Calculated properties

Formula & Symmetry & System & Functional & Remark & Result & measured \\
\hline
Ba(O2)2 & P-1 & - & PBE0 & without LO-TO splitting & ω_max(Γ) 1283 cm^-1 & - \\
Zn3WN4 & Pmn21 & start: r²SCAN & GW (G₀W₀@r²SCAN) & - & calculated energy band gap 3.77 eV & band gap = 4.0 eV (powder, diffuse reflectance) \\
Mg2Zn3SeS4 & I-4m2 & (101) surface & r²SCAN+rVV10 & - & specific surface energy 0.77 J m-2 & - \\
orthorhombic La2Ti2O7(010) slab & Cmc21, orthorhombic & - & r²SCAN & - & specific surface energy 0.67 J m-2 & - \\
Ta5Ge3 & I4/mcm & (112) surface & r²SCAN & - & specific surface energy 1.96 J m-2 & - \\
KMgBi & P4/nmm & - & r²SCAN's harmonic phonons, and in part a learned potential's expansion of a structure that it relaxed and DFT didn't & - & zero-point renormalisation (ZPR) of the bandgap using r2SCAN phonons -70 meV; band gap renormalization at 300 K relative to the static lattice (r2SCAN phonons) -190 meV; slope of E_g(T) near 300 K with phonons from r2SCAN -0.505 meV/K & - \\
Ti7NbN8 & Fm-3m, cubic & - & r²SCAN & - & cell volume per atom 9.7 Å^3/atom & - \\
Na4GaAl2Si3O12Br & Cc & - & HSE06 & - & calculated energy band gap 5.93 eV & - \\
Li2SrBi2(001) slab & P4/nmm, tetragonal & - & r²SCAN & - & specific surface energy 0.43 J m-2 & - \\
HfZrC2 & R-3m, rhombohedral & spin-orbit: if heavy & the Boltzmann equation for a metal (on r²SCAN's electron-phonon coupling, with PBEsol's spin-orbit correction) & - & resistivity due to electron-phonon scattering at 300 K 15.60 uOhm cm; r2SCAN electron-phonon resistivity at 300 K in the lowest-resistivity direction, including any SOC correction 15.58 uOhm cm; maximum-to-minimum directional resistivity ratio from r2SCAN with any spin-orbit coupling correction 1.00; electron mean free path λ at 300 K (r2SCAN, with any SOC correction) 24.7 nm; Drude momentum relaxation time of electrons at 300 K in r2SCAN, with any spin-orbit coupling correction included 29.0 fs; r2SCAN square-wire resistivity ρ (w = 8 nm, T = 300 K, any SOC correction included) 58.9 uOhm cm & - \\
Ca5Si2N6 & C2/m, monoclinic & - & r²SCAN & - & density 3.08 g/cm^3; E_compound − E_competing phases -30 meV per atom; cohesive energy of the solid 5.08 eV atom⁻¹ & - \\
HfSBr & R3m, rhombohedral & - & r²SCAN+rVV10, from the optical spectrum & - & plasma frequency of the conduction electrons 1.65 eV & - \\
MoGeSi & I4mm & - & r²SCAN, from the optical spectrum & - & plasma frequency of the conduction electrons 2.17 eV & - \\
Bi3AsS3 & P21/m & - & BSE on r²SCAN & - & S K-edge XLD 0.20 Mb; energy of the first S K-edge peak below the conduction band minimum (BSE) -1.7 eV & - \\
YWN2 & P-1 & temperature: 300, grain: 20, mass of: N, mass: 56.0 & Boltzmann equation in r²SCAN, with N's mass set to 56 & - & mean relative phonon linewidth at 300 K (BTE, r2SCAN, one element's mass changed) 0.64 %; off-diagonal share of the phonon thermal conductivity at 300 K from r2SCAN Boltzmann transport with one atomic species assigned a different mass 3.14 %; four-phonon contribution to the total scattering rate of heat-carrying phonons at 300 K with one element's mass modified (BTE, r2SCAN) 2.4 %; mean free path Λ_50 at which the normalized cumulative κ_lat reaches 0.5 (r²SCAN BTE, one element's mass modified, T = 300 K) 41.7 nm & - \\
Li2Cu3Ge & R-3m & - & G₀W₀@r²SCAN & - & inelastic lifetime τ of 2 eV electrons in the G0W0 approximation 9.1 fs; electron IMFP at 2 eV (G0W0) 7.8 nm; electron IMFP at 5 eV (G0W0) 2.2 nm; G0W0 hole lifetime at 2 eV 13.4 fs; inelastic mean free path (IMFP) of 2 eV holes from G₀W₀ 4.3 nm & - \\